Computed values

Within r2SCAN meta-GGA, In3GaN4 [Cm] (Cm order with 46% unlike pairs) is found to have a volume of 14.5 Å^3/atom. Within WC, Ba2S3 [I41md] is found to have a volume of 27.8 Å^3/atom. Within PET-OMat-S (machine-learned potential), β-Nb2N (under biaxial strain of -3.6% in the (0001) plane) is found to have a volume of 13.4 Å^3/atom. Within r2SCAN meta-GGA, tetragonal perovskite PbTiO3 (at 4 GPa) is found to have a volume of 12.3 Å^3/atom. In the lab, PbTiO3 (P4mm) at ambient pressure shows a volume of 12.67 Å³/atom (158 K, diffraction). VMoGeSi3 [Amm2] (at 1.5 GPa) was studied in DFT (PBEsol), where its volume equals 13.2 Å^3/atom. Within SevenNet-l3i5 (machine-learned potential), TiSi3O8 [P3m1] is found to have a volume of 19.0 Å^3/atom. Within PBE+U, RbKV2F10 [Pmc21] is found to have a volume of 16.5 Å^3/atom. Within DFT-LDA, Pb4CdSe5 [I4/mmm] is found to have a volume of 27.0 Å^3/atom. Within DFT-LDA, hcp Rh [P63/mmc] (at 6 GPa) is found to have a volume of 13.1 Å^3/atom. In experiments on Rh (Fm-3m) at ambient pressure, the volume is 13.75 Å³/atom (diffraction). YGa2 [P6/mmm] was studied in DFT (PBEsol), where its volume equals 20.4 Å^3/atom. In the lab, it shows a volume of 21.05 Å³/atom (diffraction). Ti4NbN5 [C2/m] was studied in DFT (PBEsol), where its volume equals 9.6 Å^3/atom. lautite (CuAsS) [Pnma] was studied in MACE-MPA-0 (machine-learned potential), where its volume equals 20.1 Å^3/atom. In the lab, CuAsS (Pnma) shows a volume of 19.35 Å³/atom (298 K, diffraction).